Computed values

- Er₂Rh₂ZnGa₃ (No. 8): r²SCAN atomic volume 17.6 Å^3/atom
- layered perovskite K₂La₂Ti₃O₁₀: r²SCAN atomic volume 13.2 Å^3/atom
- BaLa₃Al₄Ge₂ (No. 38): r²SCAN atomic volume 27.3 Å^3/atom
- NiPdO₄ (No. 13): r2SCAN+rVV10 atomic volume 9.4 Å^3/atom
- V₂ZnGaN (No. 156), non-spin-polarized: r²SCAN atomic volume 12.3 Å^3/atom
- SrAl₄ (No. 139): r2SCAN+rVV10 atomic volume 22.1 Å^3/atom
- NaScB₂O₅ (No. 14): r²SCAN atomic volume 10.9 Å^3/atom; vs experiment: volume 11.06 Å³/atom (293 K, diffraction)
- SnSiS₃ (No. 62): r2SCAN+rVV10 atomic volume 24.3 Å^3/atom
- RhSbF₈ (No. 12): r2SCAN+rVV10 atomic volume 15.0 Å^3/atom
- La₂ThBi₃ (No. 139): r2SCAN+rVV10 atomic volume 35.3 Å^3/atom
- Rb3SbTe4 (P1): r2SCAN+rVV10 atomic volume 40.6 Å^3/atom
- SnP₂O₆ (No. 5): r2SCAN+rVV10 atomic volume 13.7 Å^3/atom